r²SCAN+rVV10 gives AuNa3O [Pm-3m] a mean atomic volume of 18.4 Å^3/atom.
DFT-PBEsol predicts that TiNaF5 [Immm] has a mean atomic volume of 15.0 Å^3/atom.
DFT-PBE predicts that Cd2AcLu [Fm-3m] has a mean atomic volume of 29.8 Å^3/atom.
DFT-r2SCAN gives CuPdMgGe [F-43m] a mean atomic volume of 14.6 Å^3/atom.
DFT-r2SCAN predicts that Ni4H3 [I-42m] has a mean atomic volume of 7.3 Å^3/atom.
DFT-r2SCAN predicts that BeLiBN2 [Pmm2] has a mean atomic volume of 8.8 Å^3/atom.
r²SCAN+rVV10 gives TlSbP2Se6 [Pc] a mean atomic volume of 27.1 Å^3/atom.
DFT-r2SCAN gives Na2KS [P-3m1] a mean atomic volume of 33.1 Å^3/atom.
DFT-PBEsol predicts that ZnZr7 [Fmm2] has a mean atomic volume of 21.2 Å^3/atom.
DFT-PBE predicts that ordered Ba0.5Sr0.5Al2 [F-43m] has a mean atomic volume of 24.7 Å^3/atom.
DFT-PBEsol predicts that ZnNa2SiS4 [Pc] has a mean atomic volume of 22.0 Å^3/atom.
r²SCAN+rVV10 gives WHg2O4 [C2/c] a mean atomic volume of 16.1 Å^3/atom.
r²SCAN+rVV10 predicts that Cu2BaNaAs2 [P-3m1] has a mean atomic volume of 22.0 Å^3/atom.
r²SCAN+D4 predicts that LuCuS2 [Pnma] has a mean atomic volume of 19.5 Å^3/atom. Measurements on it find a volume of 20.06 Å³/atom (diffraction).
DFT-r2SCAN predicts that TiTaAl6 [P4/mmm] has a mean atomic volume of 15.7 Å^3/atom.
DFT-r2SCAN predicts that Th2CaN2H4 [Imm2] has a mean atomic volume of 14.6 Å^3/atom.
DFT-r2SCAN predicts that CaZnTi2O6 [P42/nmc] has a mean atomic volume of 10.5 Å^3/atom.
DFT-PBEsol gives TaNb2GaB4 [P-6m2] a mean atomic volume of 11.1 Å^3/atom.
DFT-r2SCAN predicts that Sr2PtGa [R3m] has a mean atomic volume of 34.0 Å^3/atom.
r²SCAN+rVV10 predicts that LiInI [C2/m] has a mean atomic volume of 28.5 Å^3/atom.
r²SCAN+U predicts that MnLiBr4 [P2_1/c] has a mean atomic volume of 25.8 Å^3/atom.
DFT-PBEsol predicts that Mg2PdSb [Fm-3m] has a mean atomic volume of 19.1 Å^3/atom.
DFT-r2SCAN predicts that BiAlTh2 [Fm-3m] has a mean atomic volume of 28.8 Å^3/atom.
vdW-DF-cx predicts that Cu2SrO3 [Cmmm] has a mean atomic volume of 13.1 Å^3/atom.